Calculated properties

According to r2SCAN, NbMo2CN2 [P-6m2] has a mean density of states in a window of roughly ±0.2 eV centred on EF of 0.276 states/eV per atom.

At the SCAN level, GeBeSeTe [No. 187] shows a mean density of states in a window of roughly ±0.2 eV centred on EF of 0.175 states/eV per atom.

According to rev-vdW-DF2, PtSiCSn [P3m1] has a mean density of states in a window of roughly ±0.2 eV centred on EF of 0.351 states/eV per atom.

According to LDA, Mo6PtAl [No. 200] (+3% uniaxial deformation along [110]) has a mean density of states in a window of roughly ±0.2 eV centred on EF of 0.551 states/eV per atom.

According to RPBE, TiMoCo [No. 46] ((100) in-plane biaxial strain of +2.4%, no out-of-plane cell relaxation) has a mean density of states in a window of roughly ±0.2 eV centred on EF of 1.111 states/eV per atom.

According to LDA, V3Rh [Pm-3n] (remark: doubtful) has a mean density of states in a window of roughly ±0.2 eV centred on EF of 0.812 states/eV per atom.

At the PBEsol level, CoNi2Si6 [Immm] (+1% uniaxial strain along [010]) shows a mean density of states in a window of roughly ±0.2 eV centred on EF of 0.148 states/eV per atom, a strain energy of 0.427 meV per atom and an axial stress under uniaxial loading (tensile positive) of 1.203 GPa.

At the RPBE level, Li4CoAuIn2 [No. 160] (lattice fixed to that of Li4CoCuIn2) shows a mean density of states in a window of roughly ±0.2 eV centred on EF of 0.483 states/eV per atom.

At the r2SCAN level, WRuN [No. 119] shows a mean density of states in a window of roughly ±0.2 eV centred on EF of 0.724 states/eV per atom.

According to PBEsol, RuNiGe4 [No. 166] (+2% uniaxial deformation along [11-20]) has a mean density of states in a window of roughly ±0.2 eV centred on EF of 0.494 states/eV per atom, a strain energy of 1.061 meV per atom and an axial stress under uniaxial loading (tensile positive) of 1.128 GPa.

According to AM05, PdCu5Sn2 [No. 6] (+1% uniaxial deformation along [100]) has a mean density of states in a window of roughly ±0.2 eV centred on EF of 0.304 states/eV per atom.

According to PBEsol, hexagonal ZrRuP has a mean density of states in a window of roughly ±0.2 eV centred on EF of 0.629 states/eV per atom.

According to r2SCAN, CsCl-type LaHg [Pm-3m] has a mean density of states in a window of roughly ±0.2 eV centred on EF of 1.325 states/eV per atom and a mean Fermi velocity ⟨vF⟩ of 3.224 10⁵ m/s.

At the PBEsol level, HfCrN2 [No. 123] shows a mean density of states in a window of roughly ±0.2 eV centred on EF of 0.333 states/eV per atom, a mean Fermi velocity ⟨vF⟩ of 6.072 10⁵ m/s, a spin polarisation near the Fermi level of 11.65 % and a largest single-site spin moment (m_max) of 2.641 μ_B.

According to PBE, Y2AgGa [No. 123] (external pressure of 6 GPa) has a mean density of states in a window of roughly ±0.2 eV centred on EF of 0.647 states/eV per atom.

At the PBE level, a sheet of ZrSnSe4 shows a mean density of states in a window of roughly ±0.2 eV centred on EF of 0.208 states/eV per atom.

At the r2SCAN level, LaHg2 [No. 191] shows a mean density of states in a window of roughly ±0.2 eV centred on EF of 0.746 states/eV per atom and a mean Fermi velocity ⟨vF⟩ of 5.004 10⁵ m/s.

As measured, W (Im-3m) has a shear modulus of 161 GPa (polycrystal, 293 K), a Young's modulus of 390 GPa, a C11 of 501 GPa (bcc, single crystal, 298 K) and a C12 of 199 GPa (single crystal, 298 K). At the r2SCAN level, W [No. 229] shows a mean density of states in a window of roughly ±0.2 eV centred on EF of 0.391 states/eV per atom, a mean Fermi velocity ⟨vF⟩ of 8.580 10⁵ m/s, a G_VRH of 160.1 GPa, an isotropic Young's modulus in the Voigt–Reuss–Hill (VRH) scheme of 411.8 GPa, an elastic modulus C11 of 551.3 GPa and an elastic modulus C12 of 205.1 GPa.

At the PBEsol level, HfWCSi [No. 160] ((0001) in-plane biaxial strain of +1.6%, no out-of-plane cell relaxation) shows a mean density of states in a window of roughly ±0.2 eV centred on EF of 0.368 states/eV per atom, a mean Fermi velocity ⟨vF⟩ of 3.776 10⁵ m/s, a strain energy of 9.268 meV per atom and an average of the two in-plane principal stresses (tension taken as positive) of 6.512 GPa.

According to PBE, a sheet of Hf2Te3S3 (+2% biaxial strain in its plane) has a mean density of states in a window of roughly ±0.2 eV centred on EF of 0.195 states/eV per atom.

According to RPBE, rock-salt ZrN has a mean density of states in a window of roughly ±0.2 eV centred on EF of 0.347 states/eV per atom and a mean Fermi velocity ⟨vF⟩ of 9.853 10⁵ m/s.

At the revPBE level, Hf2NbN3 [P-3m1] (on the lattice of Hf2ZrN3) shows a mean density of states in a window of roughly ±0.2 eV centred on EF of 0.341 states/eV per atom.

According to PBE, Ta6CN2 [No. 149] (+2.4% uniaxial deformation along [0001]) has a mean density of states in a window of roughly ±0.2 eV centred on EF of 0.294 states/eV per atom.

According to revPBE, HfTiB2 [Pmc21] (+2% uniaxial strain along [100]) has a mean density of states in a window of roughly ±0.2 eV centred on EF of 0.505 states/eV per atom, a strain energy of 6.152 meV per atom and an axial stress under uniaxial loading (tensile positive) of 8.447 GPa.

At the LDA (VWN) level, Pt2NiCd [C2/m] (+1% biaxial strain in the (010) plane, other dimensions held) shows a mean density of states in a window of roughly ±0.2 eV centred on EF of 0.979 states/eV per atom and a mean Fermi velocity ⟨vF⟩ of 3.359 10⁵ m/s.

At the PBE level, HfZrNi6B [No. 99] (lattice fixed to that of HfZrIr6B) shows a mean density of states in a window of roughly ±0.2 eV centred on EF of 0.997 states/eV per atom.

In experiments on Mn2AlB2 (Cmmm), the ordered moment is 0.71 μB (for Mn, 1.6 K, neutron powder diffraction). According to PBE, Mn2AlB2 MAB phase has a mean density of states in a window of roughly ±0.2 eV centred on EF of 0.495 states/eV per atom, a spin polarisation near the Fermi level of 38.93 % and a largest single-site spin moment (m_max) of 0.448 μ_B.

At the LDA level, CuSnS2 [P4mm] shows a mean density of states in a window of roughly ±0.2 eV centred on EF of 0.329 states/eV per atom and a mean Fermi velocity ⟨vF⟩ of 6.430 10⁵ m/s.

At the rSCAN level, a sheet of TiSnS2Se2 shows a mean density of states in a window of roughly ±0.2 eV centred on EF of 0.162 states/eV per atom.

At the SCAN level, TaWC2 [No. 166] shows a mean density of states in a window of roughly ±0.2 eV centred on EF of 0.356 states/eV per atom and a mean Fermi velocity ⟨vF⟩ of 7.793 10⁵ m/s.

At the r2SCAN level, Au4CuIn2Sn [No. 25] (external pressure of 4 GPa) shows a mean density of states in a window of roughly ±0.2 eV centred on EF of 0.322 states/eV per atom.

According to PBE, TiNbPt4Al2 [No. 123] has a mean density of states in a window of roughly ±0.2 eV centred on EF of 0.857 states/eV per atom.